According to DFT-PBEsol, BrH4ILi2O2 (Pmm2) has a mean electronic relative permittivity of 3.269 and a long-wavelength refractive index (mean over directions) of 1.808. As measured, NaBeSb (P63/mmc) has a volume of 23.10 Å³/atom (diffraction). At the MS0 level, the sodium beryllium antimonide NaBeSb (P63/mmc) shows a volume of 23.2 Å³/atom. At the DFT-r2SCAN level, Ir5Rh3 (P4/mmm) shows a lowest optical phonon at the zone centre (negative if imaginary) of 66.70 cm⁻¹. According to DFT-r2SCAN, intermetallic MgLaCd2 (R-3m) (in the unit cell of MgLaAg2) has a mean distance to the nearest neighbour of 2.990 Å and a mean distance from the Cd site to its 10 nearest neighbours of 3.146 Å. According to DFT-PBEsol, γ''-NbNi3 (+1% axial strain in the [001] direction) has a lowest optical phonon at the zone centre (negative if imaginary) of 177.2 cm⁻¹. According to DFT-HSE06, the lanthanum manganese niobium oxide LaMnNbO6 (P312) has a magnetic moment of 0.33 μB/atom. According to HSE06+D3, SeO2 (selenium(IV) oxide) (Pmc21) has a lowest optical phonon at the zone centre (negative if imaginary) of 34.76 cm⁻¹. At the TM level, ordered Hf0.25Zr0.75Ge (Cm) (remark: doubtful: it includes the strain energy of another functional's geometry) shows a formation energy of -0.92 eV/atom. According to DFT-HSE06, NiAg2Zn3 (P4/mmm) has a formation energy of -0.11 eV/atom. Measurements on SrZn2Ge2 (I4/mmm) find a band gap of 0 eV (metallic, no gap). At the HSE12s level, the strontium zinc germanide SrZn2Ge2 (C2/m) shows a theoretical band gap of 0.00 eV. At the DFT-r2SCAN level, intermetallic Ca4La4IrRu (I4/mmm) shows a formation energy of -0.26 eV/atom. At the HISS level, HgMg3S2Te2 (Cm) shows a volume of 28.1 Å³/atom. According to DFT-PBEsol, B2 RhAl (Pm-3m) has a resistivity at 300 K of 4.3 μΩ cm. At the r2SCAN+rVV10 level, intermetallic WRuIrCu (Pmmm) shows a density of states within about 0.2 eV of the Fermi level of 0.525 states/eV per atom, a mean Fermi velocity of 3.758 10⁵ m/s, a Drude plasma energy (mean over directions) of 4.135 eV and a resistivity times mean free path, ρλ (mean over directions) of 14.96 10⁻¹⁶ Ω m². At the MACE-MPA-0 (machine-learned potential) level, ordered Cs1.5Li1.5Bi (R-3m) shows a formation energy of -0.40 eV/atom. According to DFT-r2SCAN, intermetallic Rh6CuNiAl4 (I4/mmm) has a volume of 13.0 Å³/atom.